Task: estimate the GW (G0W0@LDA) result for WMoS3Te (space group P3m1) (+2% biaxial strain in the (0001) plane).
Answer: computed energy gap 0.69 eV

Q: What does LDA give for Mg3ZnO4 (space group P4/mmm)?
A: The E$_{form}$ is -2.76 eV/atom.

Task: estimate the r2SCAN+rVV10 result for CdGeSe$_{2}$ (space group No. 187) (remark: doubtful).
Answer: near-Fermi-level density of states (DOS, window half-width ≈ 0.2 eV) 0.288 states/eV per atom

In experiments on unstrained BaTiO3 (Amm2), the volume is 12.87 Å³/atom (diffraction).
Task: estimate the PBE result for BaTiO3 (space group Amm2) (-2.4% biaxial strain in the (001) plane).
Answer: volume 13.0 A^3/atom

Q: What does PBE+D3 give for LaLuB$_{6}$C$_{6}$ (space group No. 160) (remark: doubtful: it includes the strain energy of another functional's geometry)?
A: The E$_{form}$ is -0.06 eV/atom.

Task: estimate the r²SCAN result for Cs$_{6}$AuCuO$_{2}$ (space group No. 187).
Answer: computed energy gap 1.81 eV

Task: estimate the MS2 result for Ba3Al2Pb2 (space group Immm) (on the lattice of Ba3Al2Sn2).
Answer: near-Fermi-level density of states (DOS, window half-width ≈ 0.2 eV) 0.356 states/eV per atom

Experiment gives MgSiO3 (enstatite, Pbca) a band gap of 8.8 eV (300 K, normal-incidence specular reflectance).
Task: estimate the PBE0@PBE result for MgSiO$_{3}$ (space group No. 155).
Answer: computed energy gap 7.85 eV

Task: estimate the SevenNet-0 (machine-learned potential) result for Cu3Au-type Pt$_{3}$In (remark: without LO-TO splitting).
Answer: top zone-centre optical mode 143 cm⁻¹

Q: What does PET-OMat-S+D3(BJ) (machine-learned potential) give for α-quartz SiO2 (space group P3221) (+2% biaxial strain in the (0001) plane)?
A: The elastic strain energy is 2.915 meV/atom and the average of the two in-plane principal stresses (tension taken as positive) is 1.825 GPa.

In the lab, unstrained AlH3 (R-3c) shows an optical gap of 3.72 eV (powder, UV-vis diffuse reflectance absorption edge).
Q: What does GW (G0W0@PBE) give for AlH3 (space group R-3c) (-1.6% biaxial strain in the (0001) plane)?
A: The computed energy gap is 4.33 eV.

Q: What does SevenNet-l3i5 (machine-learned potential) give for LiPbBr3 (space group Pm-3m)?
A: The volume is 41.9 A^3/atom.

Q: What does PBE give for BaCoPtSn2 (space group P4/nmm)?
A: The lattice parameter a is 4.690 Å and the unit-cell edge length c is 10.74 Å.

In the lab, unstrained Ag5PS4Cl2 (Amm2) shows an optical gap of 2.71 eV (at room temperature, by diffuse reflectance).
Task: estimate the HSE06@PBE result for Ag5PS4Cl2 (space group Amm2) (+1.6% biaxial strain in the (010) plane).
Answer: computed energy gap 2.42 eV

Task: estimate the MACE-MPA-0 (machine-learned potential) result for V4ZnC3 (space group P63/mmc).
Answer: G$_{Hill}$ 124.2 GPa, modulus of elasticity (Hill average) 317.5 GPa, stiffness matrix element C11 389.1 GPa, stiffness matrix element C12 145.4 GPa, stiffness matrix element C13 166.8 GPa and stiffness matrix element C33 415.0 GPa

Experimentally, AgInO2 (R-3m) has a volume of 14.63 Å³/atom (diffraction).
Q: What does PET-OMAD-S (machine-learned potential) give for 2H-AgInO2 (space group P63/mmc)?
A: The volume is 14.7 A^3/atom.